[HSE06] triclinic RuSi4P4 (space group P1): computed VBM–CBM gap = 2.24 eV; vs lab value: band gap 1.9 eV (powder, diffuse reflectance)
[HSE06] tetragonal NaAlS2 (space group I4/mcm): computed VBM–CBM gap = 4.27 eV
[HSE06] tetragonal Ca2NF (space group I41/amd): computed VBM–CBM gap = 2.85 eV
[r2SCAN] tetragonal Lu5YPd4 (space group P4/mmm): computed VBM–CBM gap = 0.00 eV
[r2SCAN] rhombohedral Tl6WO12 (space group R-3): computed VBM–CBM gap = 0.55 eV
[HSE06] Rb2CN2 (space group C2/m): computed VBM–CBM gap = 4.30 eV
[GW (G0W0 from r2SCAN)] orthorhombic MgB4 (space group Pnma): computed VBM–CBM gap = 0.79 eV
[HSE06] PtO2 (space group Fd-3m): computed VBM–CBM gap = 3.51 eV; vs lab value: PtO2 (P-3m1): band gap 1.3 eV (film, optical)
[HSE06] tetragonal CsInSi2S6 (space group I4/mcm): computed VBM–CBM gap = 2.91 eV
[G0W0 with spin-orbit coupling] rhombohedral Ba2AsCl (space group R-3m): computed VBM–CBM gap = 2.23 eV
[HSE06] monoclinic NiGe2Se4 (space group P2/m): computed VBM–CBM gap = 1.28 eV
[HSE06] LiAlS2 (space group R-3m): computed VBM–CBM gap = 3.49 eV